| Compound | Symmetry | Case | Method | Remark | Result | lab value |
|---|---|---|---|---|---|---|
| epsilon-Fe | - | substitutional Zn (Zn_Fe), 1 in 36 | PBEsol | doubtful: the cells may be in different spin or electronic states, so their differences needn't come from the stated change | change in volume per atom 1.631 % | - |
| Al2GeO5 | Cmcm | (001) surface plane, 4.7 Å film | PBEsol+D3 | doubtful: it includes the strain energy of another functional's geometry | surface energy 2.06 J/m² | - |
| Mo2RhPt | P4/mmm | neutral antisite Mo on the Pt sublattice (Mo_Pt), 32-atom cell, from the pure elements | r2SCAN+SOC | doubtful: it includes the strain energy of another functional's geometry | formation energy 1.48 eV | - |
| LaPtBi | P6_3mc | (11-20) surface plane, 9.4 Å film | HSE06 | - | computed smallest direct gap 0.661 eV | - |
| Sc7Ga5Ge6O30 | P1 | - | r2SCAN+rVV10 | doubtful: it includes the strain energy of another functional's geometry | energy of mixing from Sc2GeO5 and Ga2GeO5 in the C2/c structure 25.33 meV/atom | - |
| Ti2Ni2Ga | P4/mbm | neutral missing Ni atom (V_Ni), 30-atom cell, from the pure elements | PET-OMat-S (machine-learned potential) | - | formation energy 1.05 eV | - |
| Hf5SSe8Te | Cm | nanosheet, 2 layers | LDA | - | electron affinity 5.30 eV | - |
| ordered PbS0.5Se0.5 | I4_1/amd | (001) surface plane, 9.0 Å film | HSE06 | - | mean distance to the nearest neighbour 2.895 Å; distance between the film's outermost nuclei 6.141 Å; shortest distance between two atoms 2.808 Å | - |
| ScOF | P41212 | P substituting for O, 1 in 16 | HSE06 | - | lattice constant a 4.965 Å; lattice constant c 6.397 Å; mean distance from the doped site to its 3 nearest neighbours 2.446 Å; change in volume per atom 3.736 % | - |
| BaTiO3 | C222_1 | Pb incorporated on the Ti sublattice (Pb_Ti) (site 1 of 2), 1 in 6 | r2SCAN | - | lattice constant a 5.816 Å; lattice constant b 10.03 Å; lattice constant c 14.20 Å; mean distance from the doped site to its 6 nearest neighbours 2.142 Å; change in volume per atom 3.675 % | - |
| BiNbO4 | C2/c | - | MS1 | - | computed smallest direct gap 2.948 eV | BiNbO4 (P-1): optical gap 3.36 eV (at an unstated temperature, by diffuse reflectance, on a polycrystal) |
| Hf4GaGeC2 | P-6m2 | - | r2SCAN | - | lattice constant a 3.290 Å; lattice constant c 13.66 Å; density 11.41 g/cm³; mean distance to the nearest neighbour 2.425 Å; shortest distance between two atoms 2.271 Å | - |
| SrMgAg5 | I-4m2 | - | MACE-MPA-0 (machine-learned potential) | without LO-TO splitting | highest zone-center phonon 231 cm⁻¹ | - |
| Cd5Hg7S10Se2 | Pm | - | Stillinger-Weber (force field) | - | bulk modulus 63 GPa | - |
| Sb6Se4Te5 | C2/m | - | PBEsol+D3(BJ) | doubtful: it includes the strain energy of another functional's geometry | formation energy -0.14 eV per atom | - |
| LiScI4 | C2/m | nanosheet, 1 layer | PET-MAD-S 1.6+D3(BJ) (machine-learned potential) | - | formation energy -1.61 eV per atom | - |
| Hf2Au3 | P4/nmm | (110) surface plane, 9.9 Å film | LDA | - | work function 4.76 eV | - |
| BaZn2Sb2 | P-3m1 | - | PET-OMAD-S (machine-learned potential) | - | volume 28.1 Å³ per atom | - |
| Hf5C4N | - | (100) film, about 11 Å thick ({310} on the underlying cubic axes), with O for the outermost C | PBEsol | - | mean distance to the nearest neighbour 2.176 Å; height between the outermost atoms 10.06 Å; distance from a replaced site to the nearest atom of the rest of the film 2.221 Å | - |
| Rb3TaSe2Po2 | Fmm2 | (110) surface plane, 8.5 Å film | HSE12 | - | ionization energy 5.35 eV | - |
| CuO2 | R-3m | - | LDA | - | computed band gap 0.00 eV | - |
| SrRuIr2Ga4 | R-3m | - | HISS | - | density of states within about 0.4 eV of the Fermi level 0.258 states/eV per atom | - |
| CoCl3 | P-31m | nanosheet, 3 layers | HSE06 | - | computed band gap 3.42 eV | - |
| MgMo2Rh3 | P4/mmm | - | MACE-MPA-0 (machine-learned potential) | - | volume 15.0 Å³ per atom | - |